compound & space group & system & experiment & functional & cell volume per atom [Å³/atom] \\
\hline
Ti6PtSn2 & P-62m & - & - & HSE06 hybrid DFT & 17.8 \\
In5 Mg1 Ni4 Sn2 & No. 111 & - & - & SOGGA & 18.9 \\
ordered Na0.5Rb0.5O & No. 44 & - & - & DFT-LDA & 17.3 \\
ordered Hf0.5Ti0.5N & No. 166 & - & - & HISS & 10.4 \\
Cu2 Hg1 S1 Se3 Sn1 & No. 8 & - & - & DFT (PBEsol) & 23.3 \\
Pt1 Rh1 Ru1 V1 & No. 47 & - & - & r2SCAN meta-GGA & 13.8 \\
LiZrPtTl & F-43m & - & - & PET-OMat-S (machine-learned potential) & 17.9 \\
HgTe & F-43m & at 2 GPa & HgTe (F-43m) at ambient pressure: volume = 33.70 Å³/atom (diffraction) & BLYP & 37.0 \\
hydrogen bromide phase III & No. 36 & - & volume = 23.36 Å³/atom (diffraction) & r2SCAN+D3(BJ) & 22.2 \\
AuBiS2 & R-3m & +1.5% biaxial strain in the (0001) plane & - & WC & 29.2 \\
Pt4AlGa3Ge4 & P-43m & - & - & vdW-DF2 & 20.5 \\
Au1 Sb1 Sr2 & No. 123 & - & - & TPSS & 30.7 \\
Ag1 Ga7 & No. 225 & - & - & DFT (PBEsol) & 17.4 \\
HgZn3Se4 & R3m & - & - & DFT (PBEsol) & 23.9 \\
ordered Sc3Si0.5Ge0.5C & No. 225 & under biaxial strain of +1.6% in the (001) plane & - & DFT-LDA & 16.9 \\
chalcopyrite zinc silicon nitride & - & - & - & HISS & 10.1 \\